First-principles data

With r2SCAN+rVV10, we obtain for orthorhombic GeSeS in Pmm2, No. 25 a volume of 24.3 A^3/atom. With DFT-r2SCAN, we obtain for cubic Mg2OsAg in Fm-3m, No. 225 a volume of 16.0 A^3/atom. With DFT-r2SCAN, we obtain for K2HgZn2SiTe6 in C2/c a volume of 34.5 A^3/atom. With DFT-r2SCAN, we obtain for CuAsTeSe in P21/c a volume of 26.5 A^3/atom. With DFT-HSE06, we obtain for tetragonal AgGaTe2 (silver gallium telluride) in I-42d, No. 122 a volume of 30.9 A^3/atom. As measured, it has a volume of 29.51 Å³/atom (diffraction). Calculations on Ba2Pt3O8 in R-3m with DFT-HSE06 yield a volume of 15.4 A^3/atom. Calculations on tetragonal Be2GeSiP4 in I-4, No. 82 with r2SCAN+rVV10 yield a volume of 17.0 A^3/atom. Calculations on triclinic KP3 in P1, No. 1 (treated as non-magnetic) with DFT-r2SCAN yield a volume of 29.0 A^3/atom. Calculations on rhombohedral Ga7AsN6 in R3, No. 146 with DFT-r2SCAN yield a volume of 12.6 A^3/atom. With DFT-r2SCAN, we obtain for monoclinic BeZn8As6 in P2_1, No. 4 a volume of 18.7 A^3/atom. With DFT-r2SCAN, we obtain for monoclinic SiO(O2) in C2/c, No. 15 a volume of 16.2 A^3/atom. As measured, SiO(O2) (P-1) has a volume of 14.33 Å³/atom (diffraction). Calculations on tetragonal OsIr2Al2Ge5 in I4/mmm, No. 139 with DFT-r2SCAN yield a volume of 16.6 A^3/atom. Calculations on ScZr5Ni3 in Fmmm with DFT-r2SCAN yield a volume of 18.3 A^3/atom. With optB88-vdW, we obtain for hexagonal Ta3Nb3Te8 in P-6, No. 174 a volume of 26.4 A^3/atom. Calculations on orthorhombic ZnGa4ON4 in Imm2, No. 44 with DFT-HSE06 yield a volume of 11.6 A^3/atom. With DFT-r2SCAN, we obtain for monoclinic ZrIBr in Cm, No. 8 a volume of 29.6 A^3/atom.